DFT results

crystal  space group  system  experimental value  theory  remark  result
Pd5Sn2  Ibam  (130) surface  -  r2SCAN  -  surface energy 1.20 J/m²
ZrRu3O8  Immm  -  -  r2SCAN  60% if the elements aren't told apart  share of the equilibrium shape on its main form of face 39 %
(010)-oriented triclinic Hg2OBr2 surface  P-1  -  -  r2SCAN  -  semilocal electron affinity 4.90 eV; semilocal ionisation energy 7.21 eV
(111)-oriented cubic Mo2MgO4 surface  Fd-3m  -  -  HSE06, as a correction to r2SCAN+U+rVV10  about 1.5 eV more on a face of like energy  ionisation energy by HSE06 3.54 eV; electron affinity by HSE06 0.86 eV
rock-salt AgF  Fm-3m  -  formation enthalpy -205 kJ/mol, or -1.06 eV per atom (at 298 K, from a thermochemical table), cohesive energy 571 kJ/mol (heats of formation)  the RPA on formation and cohesion (on r2SCAN's orbitals)  -  formation energy by the RPA -1.02 eV per atom; cohesive energy by the RPA 2.75 eV per atom
orthorhombic Gd2RbSe6  Immm  -  -  r2SCAN  -  elongation of the equilibrium shape 1.14; flatness of the equilibrium shape 1.04; share of the equilibrium shape on its main form of face 34 %; mean surface energy of the equilibrium shape 0.26 J/m²; formation energy of a 5 nm particle -1.375 eV per atom; sphericity of the equilibrium shape 0.949
rhombohedral ordered Sn0.125Ge0.875Te  R3m  -  -  the study of doping limits (r2SCAN+rVV10, against HSE06's band edges)  -  n-type doping limit below the conduction-band bottom 0.69 eV; p-type doping limit above the valence-band top -0.62 eV
rhombohedral PtBa3  R-3  -  -  r2SCAN  -  density 4.83 g/cm³; energy above competing phases -15 meV/atom; cohesive energy 3.52 eV/atom; states at Fermi level 0.46 per eV per atom